Simulation summary

Crystal	Symmetry	System	Functional	ΔH_f [eV per atom]	experiment
tetragonal silver indium gallium telluride Ag2InGaTe4	I-4	-	r²SCAN	-0.36	-
Ba4Nb25O40	P2/m	-	r²SCAN	-2.69	-
monoclinic Ag2HgSiTe3Se	Cm	-	r2SCAN+rVV10	-0.14	-
hexagonal Re3Ni intermetallic	P6_3/mmc	-	r2SCAN+rVV10	-0.12	-
triclinic tungsten indium aluminum antimonide WIn3Al8Sb12	P1	-	r2SCAN+rVV10	-0.05	-
Li10SiP2S12	P1	-	HSE06	-1.11	-
Hf15Ti16FeAl16	P-3m1	no spin	r²SCAN	-0.31	-
orthorhombic Ca4N2S	Pnma	-	r²SCAN	-1.42	-
Zn2SeO5	C2/c	-	r²SCAN	-1.07	-
rhombohedral lead molybdenum sulfide (PbMo6S8)	R-3	-	r²SCAN	-0.80	-
tetragonal AgCuCdSiTe4	I-4	-	r²SCAN	-0.23	-
rhombohedral neodymium oxyfluoride	-	-	optB86b-vdW	-3.94	formation enthalpy = -1202 kJ/mol (powder, 298 K, oxide melt drop solution calorimetry)
tetragonal Sc4In3Ga intermetallic	P4/mmm	-	r²SCAN	-0.57	-
tetragonal Pt2CuSn intermetallic	I4/mmm	-	LDA	-0.35	-
orthorhombic yttrium aluminum selenide Y3AlSe6	Cmc2_1	-	r2SCAN+rVV10	-1.89	-
hexagonal barium nitride Ba3N	P6_3/mcm	-	r2SCAN+rVV10	-0.48	-
La2Al2Sn	P4/mbm	-	r²SCAN	-0.57	-
monoclinic ZnNiTe3O8	C2	-	r2SCAN+U	-1.30	-
rhombohedral Li6TlPb intermetallic	R-3m	-	r2SCAN+rVV10	-0.31	-
orthorhombic strontium scandate (SrSc2O4)	Pnma	-	r²SCAN	-3.66	-
hexagonal La23Mg4Ir7 intermetallic	P6_3mc	-	r²SCAN	-0.49	-
cubic cadmium beryllium selenide CdBe26Se27	F-43m	NSP calculation	r²SCAN	-0.92	-
tetragonal V7Sn intermetallic	I4/mmm	-	PBEsol	-0.03	-
orthorhombic hafnium zirconium oxide Hf2Zr2O	Cmce	-	r²SCAN	-1.20	-
tetragonal CaLa2Bi2 intermetallic	I4/mmm	-	r²SCAN	-1.05	-
tetragonal cadmium zinc sulfide CdZn4S5	I-4	-	HSE06+D3	-0.91	-
rhombohedral lutetium zinc iron oxide LuZnFeO4	R3m	-	HSE06	-2.36	-
Be31NiO32	Fmm2	-	r²SCAN	-2.88	-
Rh2O3(II)-type indium oxide	-	-	r²SCAN	-1.81	In2O3 (Ia-3): formation enthalpy = -925.8 kJ/mol (298 K, Kubaschewski thermochemical tables)
monoclinic OsAsSe	P2_1/c	-	r²SCAN	-0.35	-
triclinic silver lead pyrophosphate (Ag2PbP2O7)	P-1	-	r²SCAN	-1.75	-
Ag15CdIn15SnSe16S16	C2	no spin	HSEsol	-0.52	-